Formula & Space group & Case & Functional & Remark & Result & expt. \\
\hline
Sc2GaAs & Cmcm & - & DFT (r2SCAN) & - & bulk modulus K 84 GPa & - \\
KInTe2 & I4/mcm & - & the study of doping limits (r2SCAN+rVV10, against HSE06's band edges) & - & n-type doping limit below the conduction band minimum -0.40 eV & - \\
SrCuInS₃ (strontium copper indium sulfide) & Cmcm, No. 63 & - & r2SCAN+rVV10 & - & shear modulus 24 GPa; E 63 GPa & - \\
NbMoSi (niobium molybdenum silicide) & P6̄2m, No. 189 & - & DFT (r2SCAN) & - & bulk modulus K 230 GPa & - \\
ordered SnSe₀.₇₅S₀.₂₅ & Pm, No. 6 & - & r2SCAN+rVV10 & - & shear modulus 20 GPa; E 50 GPa & - \\
B₂CN₃NdTh & R32, No. 155 & - & DFT (r2SCAN) & - & shear modulus 70 GPa; E 183 GPa & - \\
ordered Rb₀.₅Na₀.₅InTe₂ & P4/mcc, No. 124 & - & r2SCAN+rVV10 & - & bulk modulus K 22 GPa & - \\
Pb₃Er₈Bi₅Te₂₄ (lead erbium bismuth telluride) & Cm, No. 8 & - & r2SCAN+rVV10 & - & bulk modulus K 32 GPa & - \\
Cu₂ReO₅ (copper rhenium oxide) & C2/m, No. 12 & - & DFT (r2SCAN) & the magnetic order is undecided & magnetization M 0.12 μ_B/atom & - \\
HNa₇O₄ & R3m, No. 160 & - & DFT (r2SCAN) & - & magnetization M 0.00 μ_B/atom & - \\
NiHf15O32 & P1 & - & DFT (r2SCAN) & - & formation enthalpy -3.58 eV per atom & - \\
ThCr2Si2-type As₂BaRu₂ & I4/mmm, No. 139 & - & DFT (r2SCAN) & - & mean surface energy of the equilibrium morphology 1.08 J m-2; area fraction of the dominant facet family in the Wulff shape 31 %; particle flatness (Wulff model) 1.83; particle elongation (Gibbs–Wulff construction) 1; Wulff crystal sphericity 0.90; E_f of a 5 nm nanoparticle -0.620 eV per atom & - \\
Mg2Cr8Ir4Pd9Ag & Pm & - & DFT (r2SCAN) & - & formation enthalpy -0.26 eV per atom & - \\
Ca₂ZrO₄ (calcium zirconium oxide) & Pbca, No. 61 & - & DFT (r2SCAN) & - & shear modulus 64 GPa; E 165 GPa & - \\
AsClO₄Sr₂ & Cmce, No. 64 & - & DFT (r2SCAN) & - & bulk modulus K 61 GPa & - \\
RbKSn₂O₃ (rubidium potassium tin oxide) & R3̄m, No. 166 & - & r2SCAN+rVV10 & - & formation enthalpy -1.62 eV per atom & - \\
K₃GaWN₄ (potassium gallium tungsten nitride) & Pnna, No. 52 & - & DFT-PBEsol & - & calculated band gap 1.83 eV & - \\
Be₂C₃Si₂ & P4₂/nmc, No. 137 & - & DFT (r2SCAN) & - & crystal density 2.97 g/cm³; E_hull (compound itself excluded from the hull) 133 meV/atom; cohesive energy 5.84 eV per atom & - \\
LiBa₂IrO₆ (lithium barium iridium oxide) & Fm3̄m, No. 225 & - & DFT (r2SCAN) & - & crystal density 7.14 g/cm³; E_hull (compound itself excluded from the hull) -55 meV/atom; cohesive energy 5.01 eV per atom & - \\
TaPd3 & Pmmn & - & DFT (r2SCAN) & - & formation enthalpy -0.47 eV per atom & TaPd3 (I4/mmm): formation enthalpy = -144.4 kJ/mol (direct synthesis calorimetry at 1473 K) \\
(112)-oriented intermetallic BaPdIn₂ surface & Cmcm, No. 63 & - & DFT (r2SCAN) & - & vacuum work function 3.26 eV & - \\
(010)-oriented In₂MgP₄Si surface & Pc, No. 7 & - & r2SCAN+rVV10 & - & ionization potential 5.42 eV & - \\
Fe₂O₃ (ferric oxide) & C2/m, No. 12 & (100) facet & DFT (r2SCAN) & - & ionization potential 5.80 eV & Fe2O3 (hematite (alpha, corundum type), R-3c): ionisation energy = 6.6 eV (film, photoelectron spectroscopy) \\
Hf₅Pb₂B₈ (hafnium lead boride) & P6̄m2, No. 187 & - & DFT (r2SCAN) & - & bulk modulus K 110 GPa & - \\
Nb₆O (niobium oxide) & C2/m, No. 12 & - & DFT (r2SCAN) & - & bulk modulus K 198 GPa & - \\
HfO₇Sb₂ & C2/c, No. 15 & - & DFT (r2SCAN) & - & bulk modulus K 167 GPa & - \\
MgSc₂O₄ (magnesium scandium oxide) & Fd3̄m, No. 227 & (100) facet & DFT (r2SCAN) & - & specific surface energy 1.30 J m-2 & - \\
intermetallic V₃Mn₂ & R3̄m, No. 166 & - & DFT (r2SCAN) & - & magnetization M 0.00 μ_B/atom & - \\
CrO₆Sb₂ & P3̄, No. 147 & - & r2SCAN+U & - & mean surface energy of the equilibrium morphology 0.84 J m-2; area fraction of the dominant facet family in the Wulff shape 46 %; particle elongation (Gibbs–Wulff construction) 1 & - \\
(210)-oriented intermetallic YRh₂ surface & Fd3̄m, No. 227 & - & DFT (r2SCAN) & - & vacuum work function 3.71 eV & - \\
Sr₂Sb₂O₇ (strontium pyroantimonate) & Fd3̄m, No. 227 & - & DFT-PBEsol & - & crystal density 5.90 g/cm³; E_hull (compound itself excluded from the hull) 69 meV/atom; electronic density of states at the Fermi level N(E_F) 0.20 per eV per atom & - \\
AsCoGeNi & Pmn2₁, No. 31 & - & r2SCAN+rVV10 & - & mean atomic volume 13.2 Å3/atom & - \\